{"compound": "BaAl2HfO6", "space_group": "Imm2, orthorhombic", "method": "PBEsol", "enthalpy of formation [eV/atom]": -3.05}
{"compound": "InAlGa2O6", "space_group": "Cm, monoclinic", "system": "[100] axis strained uniaxially by +3.6%", "method": "r2SCAN", "E_strain [meV/atom]": 4.499, "longitudinal stress in uniaxial tension (+) or compression (−) [GPa]": 1.458}
{"compound": "Cs2Te", "space_group": "Fm-3m, cubic", "method": "PBE", "modulus of rigidity (Hill average) [GPa]": 5.32, "Hill-averaged Young's modulus [GPa]": 13.57, "single-crystal elastic constant C11 [GPa]": 16.52, "single-crystal elastic constant C12 [GPa]": 6.77, "single-crystal elastic constant C44 [GPa]": 5.65}
{"compound": "ordered MoSe0.5Te1.5", "space_group": "P-6m2, hexagonal", "method": "LDA", "remark": "doubtful: it includes the strain energy of another functional's geometry", "enthalpy of formation [eV/atom]": -0.38}
{"compound": "GeS", "system": "freestanding sheet, at the lattice parameters of GeSe", "method": "PBEsol", "⟨dNN⟩ [angstrom]": 2.358, "thickness excluding van der Waals radii [angstrom]": 2.391, "avg. NN distance at the S site (3 neighbors) [angstrom]": 2.492}
{"compound": "GeSc2Se4", "system": "sheet", "method": "r²SCAN+rVV10", "remark": "doubtful", "ionisation energy [eV]": 5.26}
{"compound": "orthorhombic ZnSiN2", "space_group": "Pna21", "method": "TASK", "calculated band gap Eg [eV]": 4.61}
{"compound": "Ir2P", "space_group": "Fm-3m", "experiment": "volume 14.19 Å³/atom (diffraction)", "method": "optB86b-vdW", "mean atomic volume [Å3/atom]": 14.5}
{"compound": "hcp Ag", "space_group": "P63/mmc, hexagonal", "method": "PET-OMat-S (machine-learned potential)", "min. optical phonon freq. at Γ (imag. as negative) [cm-1]": 66.90}
{"compound": "Ti2RuAl3", "space_group": "I-4m2, tetragonal", "system": "-1.2% (001) biaxial strain", "method": "PBE", "mean atomic volume [Å3/atom]": 15.6}
{"compound": "ZrMoS4", "space_group": "P-6m2", "method": "LDA", "remark": "doubtful: it includes the strain energy of another functional's geometry", "enthalpy of formation [eV/atom]": -1.21}
{"compound": "Mg2CdZn5S8", "space_group": "R3m", "method": "PBE", "calculated smallest direct gap [eV]": 1.706}